Calculated properties

Compound; Symmetry; System; Method; Remark; Result; observed
orthorhombic EuAu; Cmcm, No. 63; -; optPBE-vdW; doubtful: the average over energy may be far from the value at the Fermi level itself, and can even change the other way; DOS within ~0.2 eV of E_F 1.827 states/eV per atom; -
cubic Rh7Ag; Fm-3m, No. 225; -1.2% biaxial strain in the (001) plane; HSE; -; calculated electronic band gap 0.00 eV; -
SrPtSn2Ge; I4mm; -; GGA-PBEsol; without LO-TO splitting; highest Γ-point phonon frequency 228 cm-1; -
orthorhombic TiAg5; Cmmm, No. 65; -; HSE; doubtful: it includes the strain energy of another functional's geometry; heat of formation 0.08 eV per atom; -
Ga2AlN2Sb; P63mc; at 0.5 GPa; EV93; doubtful; DOS within ~0.4 eV of E_F 0.197 states/eV per atom; -
monoclinic YNbS4; C2/c, No. 15; -; PBE0; -; calculated electronic band gap 1.65 eV; -
hexagonal TaNiGa; P-62m, No. 189; -; TM; -; DOS within ~0.2 eV of E_F 0.463 states/eV per atom; -
monoclinic ScBiO3; Cc, No. 9; +1.5% uniaxial strain along [001]; r²SCAN; doubtful; directionally averaged hole effective mass (harmonic mean) 1.878 m0; -
orthorhombic PSF3; Pmn2_1, No. 31; at 8 GPa; rev-vdW-DF2; -; calculated E_g^dir 4.372 eV; -
tetragonal HfAu4; I4/m, No. 87; -; MS1; doubtful: it includes the strain energy of another functional's geometry; heat of formation -0.51 eV per atom; -
trigonal BaMn2F6; P-31m, No. 162; spins parallel; PBEsol+U; -; maximum site-projected spin moment 4.231 Bohr magnetons; -
tetragonal MgSc2Se4; I-4, No. 82; -; r²SCAN; -; calculated electronic band gap 2.41 eV; MgSc2Se4 (Fd-3m): band gap 2.3 eV (powder, optical absorption)
trigonal NbMoSi2C4; P3m1, No. 156; -; HSE; -; DOS within ~0.2 eV of E_F 0.322 states/eV per atom; -
orthorhombic La2Cu2O5; Pbam, No. 55; -1.2% biaxial strain in the (001) plane; r²SCAN; -; "DOS within ~0.4 eV of E_F 0.236 states/eV per atom; strain-induced change in total energy 2.964 meV atom⁻¹; half-trace of the in-plane stress tensor (compression negative) -3.266 GPa"; -
HfTaSnTe6; P3m1; +3% uniaxial strain along [11-20]; r2SCAN+rVV10; -; DOS within ~0.2 eV of E_F 0.430 states/eV per atom; -
monoclinic PtCu5; C2/m, No. 12; -; SevenNet-0 (machine-learned potential); without LO-TO splitting; highest Γ-point phonon frequency 222 cm-1; -